Calculated properties

| compound | space group | system | experiment | theory | remark | result |
|---|---|---|---|---|---|---|
| LiBaOH | P4/nmm, no. 129 | - | - | HSE06 | - | calculated maximum bandgap in the neighbourhood of the Fermi energy 3.343 eV; calculated energy gap between occupied and unoccupied states 3.343 eV |
| InGaAl2S6 | R3 | Sn substituting for Al (site 1 of 2), 1 in 6 | - | PBEsol | - | calculated maximum bandgap in the neighbourhood of the Fermi energy 0.749 eV; calculated energy gap between occupied and unoccupied states 0.000 eV |
| Ruddlesden-Popper strontium orthotitanate | I4/mmm, no. 139 | Gd substituting for Ti (Gd_{Ti}), 1 out of 5 | Sr2TiO4 (I4/mmm): optical gap = 3.46 eV (from a Tauc plot for an indirect gap, at an unstated temperature, by diffuse reflectance, on a powder) | HISS | - | calculated maximum bandgap in the neighbourhood of the Fermi energy 2.746 eV; calculated energy gap between occupied and unoccupied states 1.917 eV; M_tot per cell 6 Bohr magnetons; maximum atom-resolved spin moment 6.656 Bohr magnetons |
| Ga2Al5PAs6 | Cm, no. 8 | - | - | r2SCANh | - | calculated maximum bandgap in the neighbourhood of the Fermi energy 2.191 eV; calculated energy gap between occupied and unoccupied states 2.191 eV |
| MgCd3S4 (magnesium cadmium sulfide) | P3m1, no. 156 | - | - | PBE0 | - | calculated maximum bandgap in the neighbourhood of the Fermi energy 3.208 eV; calculated energy gap between occupied and unoccupied states 3.208 eV |
| CaWO4 (calcium tungstate) | C2/c, no. 15 | - | - | mBJ | - | calculated maximum bandgap in the neighbourhood of the Fermi energy 5.181 eV; calculated energy gap between occupied and unoccupied states 5.181 eV |
| In6Ga2P3As5 | P1, no. 1 | neutral vacancy on the In sublattice (V_{In}) (site 5 of 6), simulation box of 32 atoms | - | HSE06 | - | calculated maximum bandgap in the neighbourhood of the Fermi energy 0.727 eV; calculated energy gap between occupied and unoccupied states 0.000 eV |
| AgCd2TlS4 (silver cadmium thallium sulfide) | I-42m, no. 121 | Te substituting for S (Te_{S}), 1 out of 16 | - | MS-B86bl | - | calculated maximum bandgap in the neighbourhood of the Fermi energy 0.576 eV; calculated energy gap between occupied and unoccupied states 0.404 eV |
| CdSnGe2O7 | Imma, no. 74 | neutral vacancy on the O sublattice (V_{O}) (site 1 of 4), simulation box of 44 atoms | - | HSE06 | - | calculated maximum bandgap in the neighbourhood of the Fermi energy 1.556 eV; calculated energy gap between occupied and unoccupied states 1.556 eV |
| KYSiS4 | P21, no. 4 | Ga substituting for Si (Ga_{Si}), 1 out of 4 | - | HSE06 | - | calculated maximum bandgap in the neighbourhood of the Fermi energy 3.405 eV; calculated energy gap between occupied and unoccupied states 0.000 eV |
| Rb2Sb2Al2O7 | P-3m1, no. 164 | - | - | r²SCAN | - | calculated maximum bandgap in the neighbourhood of the Fermi energy 3.936 eV; calculated energy gap between occupied and unoccupied states 3.936 eV |
| Hg3Zn4Te7 (mercury zinc telluride) | Cm, no. 8 | - | - | HSE06 | - | calculated maximum bandgap in the neighbourhood of the Fermi energy 1.032 eV; calculated energy gap between occupied and unoccupied states 1.032 eV |
| Li20Ga4SeS15 | Cm, no. 8 | - | - | HSEsol | - | calculated maximum bandgap in the neighbourhood of the Fermi energy 3.764 eV; calculated energy gap between occupied and unoccupied states 3.764 eV |
| BaSi2 (barium disilicide) | Pnma, no. 62 | Br substituting for Si (Br_{Si}) (site 1 of 3), 1 out of 16 | undoped BaSi2 (orthorhombic BaSi2 type, Pnma): band gap = 1.3 eV (300 K, indirect) | LDA | - | calculated maximum bandgap in the neighbourhood of the Fermi energy 0.256 eV; calculated energy gap between occupied and unoccupied states 0.000 eV |
| indium vanadate-V | - | Ge substituting for In (Ge_{In}), 1 out of 4 | - | GAM | doubtful | calculated maximum bandgap in the neighbourhood of the Fermi energy 1.485 eV |
| Bi2Se3O10 | C2/c, no. 15 | Zn substituting for Se (Zn_{Se}) (4-fold site), 1 out of 6 | - | PBEsol | - | calculated maximum bandgap in the neighbourhood of the Fermi energy 2.291 eV; calculated energy gap between occupied and unoccupied states 0.000 eV |